Simulation summary

According to PBEsol, monoclinic CuLiAg2Lu4S8 [Cm, No. 8] (remark: doubtful) has a CBM effective mass of 0.78 m_e. According to PBE0@PBE, SnSi3O8 [C2] has a calculated energy band gap of 6.29 eV. When unstrained HfO2 (phase not stated) is measured, the band gap is 5.8 eV. At the GW (G₀W₀@LDA) level, t-hafnium oxide (biaxially strained by -0.75% in the (001) plane) shows a calculated energy band gap of 6.47 eV. At the PBE level, rhombohedral ZnCdSeTe [R3m, No. 160] (biaxially strained by -1.6% in the (0001) plane) shows an energy relative to the unstrained structure of 4.434 meV/atom and a half-trace of the in-plane stress tensor (compression negative) of -1.462 GPa. At the r2SCAN level, monoclinic Nb2TaHfN4 [P2/m, No. 10] (at 10 GPa) shows a N(E) within ~0.2 eV of EF of 0.368 states/eV per atom. According to optB88-vdW, B2 RhY [Pm-3m, No. 221] has a Drude plasma energy ħω_p averaged over directions of 4.084 eV and a ρ0λ averaged over transport directions of 15.10 10⁻¹⁶ Ω m². At the HSE06@PBE level, a nanosheet of Hf3S5Se shows an E_vac − E_CBM of 4.72 eV. According to PBEsol, cubic TiFeLaCaO6 [F-43m, No. 216] (remark: doubtful) has a formation energy of -2.85 eV per atom. According to optB88-vdW, monoclinic CsSrCl3 (cesium strontium chloride) [Cm, No. 8] (-0.75% uniaxial deformation along [100]) (remark: doubtful) has a cell volume per atom of 36.0 A^3/atom. At the LAK level, orthorhombic WHfO4 [Cmmm, No. 65] (fixed HfVO4 cell) shows a calculated energy band gap of 0.00 eV. According to PBE, tetragonal Ge2BC2 [I4/mmm, No. 139] has a formation energy of 0.88 eV per atom. At the PET-MAD-S 1.6 (machine-learned potential) level, Y2In3GaP6 [Pmm2] (at 4 GPa) shows a cell volume per atom of 20.3 A^3/atom. At the r2SCAN level, MgZn3O4 [Cc] (-1% biaxial strain in the (001) plane) shows a cell volume per atom of 11.7 A^3/atom. In experiments on CsPbBr3 (Pnma) at ambient pressure, the hole mass is 0.26 m_e (angle-resolved photoelectron spectroscopy). According to LDA, cubic CsPbBr3 [Pm-3m] (at 0.5 GPa) has an orientationally averaged effective hole mass (harmonic average) of 0.154 m_e. Measurements on Si (Fd-3m) find a Poisson's ratio of 0.27 (single crystal, in (100) plane), a longitudinal speed of sound of 8.95 km/s (298 K, isotropic average from elastic moduli) and a Debye temperature of 640 K (bulk value). Measurements on Si (diamond, Fd-3m) find a Knoop hardness of 1150 kgf/mm², or 11.28 GPa (300 K) and a transverse speed of sound of 5845 m/s (298 K). According to MEAM (force field), 4H-silicon has an elastic stiffness c44 of 58.42 GPa, a ν_VRH of 0.166, a Vickers hardness (empirical model) of 13.12 GPa, a polycrystalline P-wave velocity of 9.664 km/s, a transverse sound velocity vt of the polycrystalline aggregate of 6.118 km/s and an elastic Debye temperature θD of 737.0 K. At the HSE06@PBE level, trigonal AlGa5P4As2 [P3m1, No. 156] (-0.8% uniaxial deformation along [11-20]) shows a calculated Eg (direct) of 1.539 eV. At the PW91 level, rhombohedral Ni3Pd4 [R-3m, No. 166] (ferromagnetic) shows a net spin moment of 0.51 Bohr magnetons per atom. At the PBEsol level, trigonal PbSi11 [P3m1, No. 156] (fixed GeSi11 cell) shows a N(E) within ~0.4 eV of EF of 0.113 states/eV per atom, a G_Hill of 42.29 GPa, an E_Hill of 111.6 GPa, an elastic stiffness c11 of 161.5 GPa, an elastic stiffness c12 of 78.82 GPa and an elastic stiffness c13 of 65.39 GPa. According to PBE, Sr2ZrPbO6 [Pmm2] (remark: doubtful: it includes the strain energy of another functional's geometry) has a formation energy of -2.40 eV per atom. At the PBEsol level, FeCo2Sn3 [Cmmm] shows a unit-cell edge length a of 5.253 angstrom, a cell parameter along the b axis of 8.964 angstrom, a lattice parameter c of 4.232 angstrom, a mass density of 8.830 g/cm3, an average nearest-neighbor distance of 2.597 angstrom and a shortest center-to-vertex distance in the Fe coordination polyhedron of 2.597 angstrom. As measured, BaZrO3 (Pm-3m) has a smallest direct gap of 5.3 eV (cubic perovskite, Gamma-Gamma). At the vdW-DF2 level, cubic perovskite barium zirconate shows a calculated Eg (direct) of 3.350 eV. According to PBEsol, trigonal CO2 (carbon dioxide) [P3_221, No. 154] (at 10 GPa) (remark: doubtful) has a CBM effective mass of 1.06 m_e. At the vdW-DF-cx level, TiCoCuAl [P4mm] (+0.8% biaxial strain in the (001) plane) shows a calculated energy band gap of 0.00 eV. At the PET-OMat-S (machine-learned potential) level, Zr2WC [P63/mmc] shows a cell volume per atom of 16.5 A^3/atom. According to PBEsol, rhombohedral NbTiCP [R3m, No. 160] has a softest optical mode frequency at q = 0 (negative if unstable) of 201.4 1/cm. According to SCAN, monoclinic In3ScB2N6 [Cm, No. 8] has a calculated Eg (direct) of 0.707 eV. According to PET-OMat-S+D3(BJ) (machine-learned potential), W2Se3Te [P21/m] has a G_Hill of 33.17 GPa, an E_Hill of 82.01 GPa, an energy per atom referenced to the Pmn21 atomic arrangement of 1.268 meV/atom and a ν_VRH of 0.236. At the PBEsol level, rhombohedral Pt3ScAgO8 [R3m, No. 160] (remark: doubtful) shows an orientationally averaged effective hole mass (harmonic average) of 4.701 m_e. Measurements on SiO2 (amorphous) find an electron mass of 0.5 m_e (film, tunnelling effective mass, thermally grown thin oxide, Fowler-Nordheim tunnelling). At the PBEsol level, monoclinic SiO2 (silica) [Cc, No. 9] (-4.5% uniaxial deformation along [100]) shows a CBM effective mass of 0.55 m_e. According to PBE, cubic Co4TiSc [F-43m, No. 216] (fixed ScZrCo4 cell) (remark: doubtful) has a N(E) within ~0.2 eV of EF of 1.254 states/eV per atom, a spin polarisation near the Fermi level of -41.70 % and a maximum site-projected spin moment of 0.892 Bohr magnetons. According to PET-OMAD-S (machine-learned potential), monoclinic Al3In3AsSb5 [Pm, No. 6] has a cell volume per atom of 30.5 A^3/atom. According to PBE+D3(BJ), rhombohedral W3MoS8 [R3m, No. 160] (remark: without LO-TO splitting) has a highest optical phonon frequency at Γ of 444 1/cm.